Calculated properties

DFT-HSE06 gives Pb2ZnBeAs4 in Ama2, orthorhombic a calculated band gap of 0.0 eV.
DFT-HSE06 gives MgCdSeTe in R3m a calculated band gap of 1.8 eV.
DFT-HSE06 predicts that ScPdLiAl in F-43m (on the lattice of ScNiLiAl) has a calculated band gap of 0.0 eV.
DFT-r2SCAN predicts that Mg4Ge3Se5Te2 in R3m, rhombohedral (same cell size and shape as Mg4Sn3Se5Te2) has a calculated band gap of 1.0 eV.
CAM-B3LYP gives AlGa5B2N8 in P3m1, trigonal a calculated band gap of 7.2 eV.
LDA+SOC predicts that Pt3Pd3V2 in Fmmm, orthorhombic has a calculated band gap of 0.0 eV.
DFT-HSE06 gives MoKRbCl4Br2 in C2, monoclinic (-1.2% axial strain in the [001] direction) a calculated band gap of 1.3 eV.
DFT-HSE06 gives GaIn3P3Sb in Cm, monoclinic (+1.5% axial strain in the [010] direction) a calculated band gap of 0.4 eV.
DFT-HSE06 gives Al6In2N4Sb3As in Cm, monoclinic a calculated band gap of 0.0 eV.
DFT-r2SCAN predicts that CsNa2TaSe3S in Cm has a calculated band gap of 2.4 eV.
RS-DDH gives C13H12N2O2 in P-1 a calculated band gap of 5.3 eV.
TPSS gives BiGaO4 in Cmmm, orthorhombic a calculated band gap of 0.0 eV.
HSE03 predicts that Ta2Zr2C3 in C2/m, monoclinic has a calculated band gap of 0.0 eV.
DD-RSH-CAM gives CdCaPH in P6_3mc, hexagonal a calculated band gap of 2.0 eV.
DFT-HSE06 predicts that BiPt16P in C2/m, monoclinic has a calculated band gap of 0.0 eV.
DFT-PBEsol gives PtRu8 in I4/mmm a calculated band gap of 0.0 eV.
DFT-HSE06 predicts that Ga2Co2RhIrHf2 in P-4m2, tetragonal has a calculated band gap of 0.0 eV.
DFT-HSE06 predicts that AlSc2YC in P4/mmm, tetragonal has a calculated band gap of 0.0 eV.
vdW-DF2 predicts that Al4Pt2Mo in R-3m, rhombohedral (same cell size and shape as CrPt2Al4) has a calculated band gap of 0.0 eV.
r2SCAN+D3(BJ) gives Te2SbAsCl2 in Cm, monoclinic (same cell size and shape as Te2BiAsCl2) a calculated band gap of 0.8 eV.
PBEsol+D3(BJ) gives AlSbSSe3 in P1, triclinic a calculated band gap of 1.3 eV.
GLLB-SC predicts that VIn3O7 in R3m, rhombohedral (+2% isotropic strain within the (0001) plane) has a calculated band gap of 5.1 eV.
Measurements on unstrained PtTe (R-3m) find a band gap of 0 eV (a metal, no gap). TASK gives PtTe in R-3m, rhombohedral (shear strain of +0.75% between the [11-20] and [1-100] directions) a calculated band gap of 0.0 eV.
optB88-vdW gives Ga3PtY4 in Imm2, orthorhombic (pressure: 2 GPa) a calculated band gap of 0.0 eV.